Benchmark for LiGaS2 (Pna21)

Lattice thermal conductivity at 300 K
- calculated, Boltzmann equation in PET-MAD, on a structure that the potential relaxed and DFT didn't, by the Boltzmann equation in a learned potential: 11.36 W/(m K)
- lab: 10.06 W/(m K) (thermal conductivity, along c, 296.6 K, laser flash)